Simulation summary

ordered In0.5Ga0.5Se0.5Te0.5 (space group #156) by r2SCAN+D3(BJ) => lattice constant a 4.043 Å, lattice constant c 25.40 Å
Tl2Se3 (space group P-1) by PBEsol => lattice constant a 6.283 Å, b lattice parameter 6.841 Å, lattice constant c 7.351 Å
PtAu11Sn12Sb12 (space group #146) by r2SCAN => lattice constant a 13.68 Å, lattice constant c 16.87 Å
ordered Hf0.5Zr0.5N (space group #187), W(Hf), 1 out of 9 by r2SCAN => lattice constant a 3.145 Å, lattice constant c 5.471 Å, mean distance between the dopant and its 6 nearest neighbours 2.216 Å, relative change in mean atomic volume -0.961 %
γ-magnesium orthogermanate, B(Ge), 1 out of 8 by r2SCAN => lattice constant a 8.198 Å, mean distance between the dopant and its 4 nearest neighbours 1.533 Å, relative change in mean atomic volume -1.803 %
ordered Cs0.5Rb0.5Te0.5Se0.5 (space group #156) by r2SCAN => lattice constant a 5.760 Å, lattice constant c 6.484 Å
Mg6YAg4 (space group #187), Mn(Mg) (13-fold site), 1 out of 18 by r2SCAN => lattice constant a 8.545 Å, lattice constant c 3.677 Å, mean distance between the dopant and its 13 nearest neighbours 3.137 Å, relative change in mean atomic volume -0.648 %
orthorhombic SiS2 (space group Ibam) by HSE06+D3 => lattice constant a 5.545 Å, b lattice parameter 10.15 Å, lattice constant c 5.531 Å; vs measured: a = 5.564 Å (structure determination, on the paper's own axes)
TaNbW6 (space group Imm2) by r2SCAN => lattice constant a 3.194 Å, b lattice parameter 4.518 Å, lattice constant c 18.09 Å, theoretical density 17.51 g/cm3, avg. NN distance rNN 2.750 Å, shortest interatomic contact 2.737 Å
Ga3AlSb4 (space group Pm), Cd substituting for Al, 1 in 4 by r2SCAN => lattice constant a 7.185 Å, b lattice parameter 4.325 Å, lattice constant c 7.523 Å, mean distance between the dopant and its 4 nearest neighbours 2.765 Å, relative change in mean atomic volume 0.796 %
BaSc2S3 (space group #164) by r2SCAN => lattice constant a 3.848 Å, lattice constant c 10.06 Å, theoretical density 4.165 g/cm3, avg. NN distance rNN 2.710 Å, shortest interatomic contact 2.623 Å
LaY4 (space group #166) by r2SCAN => lattice constant a 3.642 Å, lattice constant c 44.29 Å, theoretical density 4.841 g/cm3, avg. NN distance rNN 3.597 Å, shortest interatomic contact 3.586 Å
perovskite Ti3AlC, As(Al), doped with 25% arsenic by r2SCAN => lattice constant a 4.154 Å, mean distance between the dopant and its 12 nearest neighbours 2.954 Å, relative change in mean atomic volume -0.959 %
Ca4Al6O13 (tetracalcium trialuminate) (space group #217) by PBEsol => lattice constant a 8.784 Å; vs measured: a = 8.86 Å (sodalite type, single crystal, X-ray diffraction)
VNi2Zn (space group P4/mmm) by r2SCAN => lattice constant a 2.565 Å, lattice constant c 7.040 Å, theoretical density 8.380 g/cm3, avg. NN distance rNN 2.524 Å, shortest interatomic contact 2.521 Å
Co3CuO (space group #221) by PBEsol => lattice constant a 3.706 Å, theoretical density 8.361 g/cm3, avg. NN distance rNN 2.007 Å, average distance between Co and its 2 nearest neighbours 1.853 Å